Formula & Symmetry & System & Method & Remark & Computed electronic band gap [eV] & experiment \\
\hline
GeBi$_{2}$Te$_{4}$ & - & free-standing 2D crystal & DFT-HSE06 & - & 1.38 & - \\
Ba$_{2}$ZrTiO$_{6}$ & P4/mmm, tetragonal & - & DFT-PBEsol & - & 2.19 & Ba2ZrTiO6 (alloy, Pm-3m): band gap = 3.3 eV (diffuse reflectance) \\
Rb$_{2}$Cs$_{2}$PI & R-3m, rhombohedral & - & WC & doubtful: the gap is so narrow that the bands may be crossed or inverted & 0.05 & - \\
molybdenum(IV) selenide (MoSe$_{2}$) & - & free-standing 2D crystal & DFT-PBEsol & - & 1.43 & - \\
KLaTi$_{2}$O$_{6}$ & P4/mmm, tetragonal & - & optB88-vdW & - & 1.80 & - \\
tungsten(IV) telluride (WTe$_{2}$) & - & free-standing 2D crystal, uniaxial ΔL/L$_{0}$ = +0.8% along the in-plane direction orthogonal to a shortest lattice vector & PW91 & - & 1.01 & - \\
Hf2SnS3Se3 & - & sheet, +1.5% biaxial strain in its plane & DFT-r2SCAN & - & 0.86 & - \\
ordered Fe$_{2}$As$_{0.5}$P$_{0.5}$ & P4mm, tetragonal & +2.4% (001) biaxial strain, out-of-plane dimension fixed & DFT-PBEsol & - & 0.00 & - \\
Pt6Ge2Si & P-6 & -2.4% biaxial strain in the (11-20) plane & AM05 & - & 0.00 & - \\
LuGa$_{3}$ & Pm-3m, cubic & - & SCAN & - & 0.00 & band gap = 0 eV (a metal, no gap) \\
B1 yttrium monoarsenide & - & at the lattice parameters of YP & DFT-PBE & - & 0.00 & - \\
Ge$_{2}$SnN$_{4}$ & R3m, rhombohedral & - & revPBE & - & 1.07 & - \\
TiV2 & Fd-3m & +0.75% uniaxial strain along [111] & MS2 & - & 0.00 & - \\
MoSeTe & P-6m2, hexagonal & +2% (0001) biaxial strain, out-of-plane dimension fixed & rev-vdW-DF2 & - & 0.00 & - \\
ordered Ta$_{0.25}$Nb$_{0.75}$Co$_{2}$ & P3m1, trigonal & spin polarization neglected & DFT (LDA) & - & 0.00 & - \\
ordered Ti$_{0.5}$Hf$_{0.5}$O$_{2}$ & Cmmm, orthorhombic & biaxially strained by -1.6% in the (001) plane & DFT-HSE06 & - & 3.81 & Ti0.5Hf0.5O2 (orthorhombic, Pbcn): optical gap = 3.42 eV (nanostructure, nanocrystalline sputtered film, allowed indirect transition, optical transmission) \\